{"formula": "beta-BeO", "case": "uniaxial strain ε = -3% along [100]", "xc": "r²SCAN", "ΔE vs. the undeformed cell [meV atom⁻¹]": 5.908, "uniaxial stress σ (positive in tension) [GPa]": -8.314}
{"formula": "TiWMoCo", "sg": "Imm2", "case": "uniaxial strain ε = +1% along [010]", "xc": "PET-OMat-S (machine-learned potential)", "volume per atom [Å³/atom]": 14.8}
{"formula": "Lu3Zn4Si2", "sg": "P-62m", "xc": "PET-OMAD-S (machine-learned potential)", "Voigt–Reuss–Hill shear modulus [GPa]": 57.57, "VRH-averaged elastic modulus E [GPa]": 142.9, "C11 [GPa]": 151.7, "C12 [GPa]": 52.30, "C13 [GPa]": 65.35, "C33 [GPa]": 159.2}
{"formula": "IrPd3Ni", "sg": "Cm", "xc": "GGA-PBEsol", "density of states within about 0.2 eV of the Fermi energy [states/eV per atom]": 1.667, "spin polarization ratio near the Fermi energy [%]": -1.17, "maximum site-projected spin moment [μ_B]": 0.419}
{"formula": "Ta2CrRu", "sg": "P4/mmm", "xc": "OFR2", "volume per atom [Å³/atom]": 14.9}
{"formula": "NpS", "sg": "Pm-3m", "xc": "r²SCAN", "total magnetic moment per atom [μB per atom]": 2.47}
{"formula": "BaNbSbO6", "sg": "P312", "xc": "DFT-LDA", "hole conductivity effective mass (directional harmonic mean) [mₑ]": 1.748}
{"formula": "Na2YLaTe4", "sg": "P2/m", "xc": "N12-SX", "calculated lowest direct band-gap energy E_dir [eV]": 1.888, "hole conductivity effective mass (directional harmonic mean) [mₑ]": 0.381}
{"formula": "Pb2Se3", "sg": "R-3m", "case": "on the lattice of Sn2Se3", "xc": "vdW-DF3-opt1", "density of states within about 0.2 eV of the Fermi energy [states/eV per atom]": 0.495}
{"formula": "Pd6Se", "sg": "R-3m", "xc": "GGA-PBEsol", "ΔHf [eV per atom]": -0.05}
{"formula": "C12H14N4O6Zn", "sg": "P-1", "xc": "r2SCAN+D4", "volume per atom [Å³/atom]": 9.4, "experiment": "volume 10.34 Å³/atom (273 K, diffraction)"}
{"formula": "MgCdZn4Te6", "sg": "P3m1", "xc": "HSE", "volume per atom [Å³/atom]": 30.7}
{"formula": "RbPbCl3", "sg": "R-3c", "xc": "r2SCAN+SOC", "ΔHf [eV per atom]": -1.67}
{"formula": "B2 ScAg", "sg": "Pm-3m", "xc": "PET-OMAD-S (machine-learned potential)", "incompressibility [GPa]": 86}
{"formula": "MoWO5", "sg": "Amm2", "xc": "GGA-PBEsol", "volume per atom [Å³/atom]": 13.1}
{"formula": "Co2Cu5", "sg": "R-3m", "xc": "r²SCAN", "density of states within about 0.2 eV of the Fermi energy [states/eV per atom]": 0.400, "spin polarization ratio near the Fermi energy [%]": -31.23, "maximum site-projected spin moment [μ_B]": 1.845}
{"formula": "Mg2AgAlTe4", "sg": "I-42m", "xc": "BEEF-vdW", "C13 [GPa]": 30.41, "C33 [GPa]": 46.17, "C44 [GPa]": 18.26, "νH": 0.333, "vL (polycrystal) [km/s]": 3.533, "S-wave velocity of the polycrystalline material [km/s]": 1.766}
{"formula": "Fe3CoNi2", "sg": "C2/m", "case": "lattice parameters set to Fe3CoPd2 values", "xc": "GGA-PBEsol", "mean NN distance [Å]": 2.575, "average nearest-neighbor distance at the 12-coordinate Ni site [Å]": 2.599}
{"formula": "YAgAl", "sg": "C2/m", "xc": "r²SCAN", "volumetric mass density [g cm⁻³]": 5.752, "mean NN distance [Å]": 2.786, "a-axis lattice constant [Å]": 10.50, "lattice parameter b [Å]": 4.541, "c-axis lattice parameter [Å]": 7.217, "∠(a, c) of the conventional cell [degrees]": 131.3}
{"formula": "Ba2YZrO6", "sg": "C2/m", "case": "biaxially strained by +0.75% in the (010) plane", "xc": "r²SCAN", "optical reflectance for 589 nm light [%]": 5.945, "optical constant n at 589 nm": 1.642, "k at 589 nm": 0.053, "optical constant n at 193 nm": 2.637, "k at 193 nm": 0.887}
{"formula": "Na2CuSnCl6", "sg": "R3", "xc": "r²SCAN", "a-axis lattice constant [Å]": 6.753, "c-axis lattice parameter [Å]": 18.05, "volumetric mass density [g cm⁻³]": 3.082, "mean NN distance [Å]": 2.559, "shortest bond length from Cu to its first coordination sphere [Å]": 2.457, "maximum first-shell bond length around copper [Å]": 2.515}
{"formula": "Co2NiAl4", "sg": "R-3m", "xc": "GGA-PBEsol", "minimum optical phonon frequency ω_min at the Γ point (imaginary modes negative) [cm-1]": 147.9}
{"formula": "Sc2TiZnN", "sg": "P4/mmm", "case": "uniaxial strain ε = -1.5% along [001]", "xc": "MS-B86bl", "density of states within about 0.2 eV of the Fermi energy [states/eV per atom]": 0.492, "ΔE vs. the undeformed cell [meV atom⁻¹]": 2.790, "uniaxial stress σ (positive in tension) [GPa]": -4.413}
{"formula": "FeMn2Ni", "sg": "P2/m", "case": "lattice parameters set to FePd2Ni values", "xc": "SCAN+rVV10", "total magnetic moment per atom [μB per atom]": 2.79}